First-principles data

tetragonal AgO₄I (space group #121) by vdW-DF => minimum optical phonon frequency ω_min at the Γ point (imaginary modes negative) 62.35 1/cm
hexagonal InS (space group #194) by PBE => formation energy from the elements -0.4 eV/atom [measured: InS (Pnnm): formation enthalpy -138.1 kJ/mol, or -0.7157 eV/atom (298.15 K)]
In4AlGa3N7P (space group Pm), +1.5% biaxial strain in the (001) plane by PBE => calculated band-gap energy 0.0 eV
InGa2B2P5 (space group I-4m2), +1% biaxial strain in the (001) plane, other dimensions held by PET-OMAD-S (machine-learned potential) => strain energy 2.368 meV atom⁻¹, average in-plane normal stress (+ tensile, − compressive) 2.165 GPa
monoclinic TaNbP₂ (space group #5) by PET-MAD-S 1.6+D3(BJ) (machine-learned potential) => mean atomic volume 16 Å³ per atom
hexagonal SiC (space group #187), biaxially strained by +3.6% in the (0001) plane, cell otherwise fixed by r²SCAN+rVV10 (remark: without LO-TO splitting) => ω_max(Γ) 891 1/cm [measured: unstrained SiC (3-layer polytype, F-43m): highest zone-centre phonon 795 cm⁻¹ (Raman)]
monoclinic InGaAlP₃ (space group #8) by PBEsol => calculated band-gap energy 1.4 eV
cubic PdCuCoSn (space group #216), at p = 5 GPa by MACE-MPA-0 (machine-learned potential) => mean atomic volume 14 Å³ per atom
hexagonal Li₆PBi (space group #187), (0001)-plane biaxial strain: -1.5% by PBE => perpendicular strain ε⊥ along the (0001) normal 0.108 %
cubic Cs₂TlFeF₆ (space group #225) by LDA => net magnetization 0.5 μB per atom
CrOCl, sheet by PBEsol => formation energy from the elements -1.6 eV/atom
monoclinic La₃V₅SnO₁₄ (space group #5) by PBE+U => formation energy from the elements -2.9 eV/atom
tetragonal ScPb₂SbO₆ (space group #123) by HSE06 => calculated Eg (direct) 3.427 eV
cubic TiPdAgGa (space group #216) by PBEsol => lattice parameter a 6.244 angstrom, crystal density 9.054 g/cm3, mean nearest-neighbour distance 2.704 angstrom
SnSiO4 (space group I41md), -0.5% uniaxial strain along [001] by MACE-MPA-0 (machine-learned potential) => mean atomic volume 10 Å³ per atom
TiCr2Ge6 (space group C222) by SevenNet-l3i5 (machine-learned potential) (remark: without LO-TO splitting) => ω_max(Γ) 287 1/cm
trigonal InAl₂P₃ (space group #156), (0001)-plane biaxial strain: -1.2% by HSE06 => calculated band-gap energy 1.9 eV
antiperovskite Sc₃AlC (space group #221), with the lattice vectors of Sc₃GaC by PBE => mean nearest-neighbour distance 2.427 angstrom, average Al-site bond length (12 nearest neighbors) 3.170 angstrom
HfSnS₂Se₂, 2D slab, uniaxially strained by +1% along a shortest lattice vector by MACE-MPA-0 (machine-learned potential) => strain energy 0.763 meV atom⁻¹, uniaxial membrane stress (negative in compression) 0.589 N/m
orthorhombic Sn₄C₃Ge (space group #38) by PET-OMAD-S (machine-learned potential) => elastic-constant Debye temperature TD 352.4 K
trigonal Mg₄S₂SeTe (space group #156) by PET-OMat-S (machine-learned potential) => mean atomic volume 27 Å³ per atom
cubic Sr₂TiMnO₆ (space group #225) by PBE+U => highest spin moment of any atom 2.990 Bohr magnetons
cubic MnS₂ (space group #227), alternating spin-up and spin-down (001) planes by HSE06 => highest spin moment of any atom 3.208 Bohr magnetons [measured: MnS2 (Pa-3): ordered moment 5 μB (for Mn, 4.2 K)]
trigonal Ta₄RuS₈ (space group #164), biaxially strained by +3% in the (0001) plane, cell otherwise fixed by PBE+D3(BJ) => mean nearest-neighbour distance 2.474 angstrom, shortest center-to-vertex distance in the Ru coordination polyhedron 2.399 angstrom, longest center-to-vertex distance in the Ru coordination polyhedron 2.399 angstrom
rhombohedral FePd (space group #166) by MEAM (force field) => minimum optical phonon frequency ω_min at the Γ point (imaginary modes negative) 90.81 1/cm
monoclinic Ca₂Ag₃Ga₃ (space group #6) by PET-OMat-S (machine-learned potential) => Hill-averaged shear modulus GH 20.56 GPa, modulus of elasticity (Hill average) 54.29 GPa
2H delafossite CuGaO₂, (0001)-plane biaxial strain: +2% by GW (G0W0 from PBE) => calculated band-gap energy 1.8 eV [measured: unstrained CuGaO2 (delafossite): optical gap 3.6 eV (direct absorption edge)]
Cu2PbTiO4 (space group I-4m2), at 20 GPa by PBE => mean atomic volume 12 Å³ per atom
orthorhombic NbWMo₅ (space group #42), under uniaxial strain of -1.6% in the [001] direction by PBEsol => mean atomic volume 16 Å³ per atom
monoclinic PbCd₂S₃ (space group #9), under uniaxial strain of -3.6% in the [010] direction by PBEsol (remark: doubtful) => directional harmonic mean hole mass ⟨1/mh*⟩⁻¹ 1.152 m_e
HfWO5 (space group I4mm) by LDA => crystal density 5.557 g/cm3, mean nearest-neighbour distance 1.859 angstrom, lattice parameter a 5.247 angstrom, lattice parameter c 9.604 angstrom, average Hf-site bond length (5 nearest neighbors) 1.987 angstrom
hcp Cu (space group #194) by PBE => crystal density 8.787 g/cm3, mean nearest-neighbour distance 2.570 angstrom, lattice parameter a 2.571 angstrom, lattice parameter c 4.195 angstrom, shortest Cu–X distance (X any atom) 2.570 angstrom [measured: Cu (fc cubic, Fm-3m): density 8.96 g/cm³ (293 K)]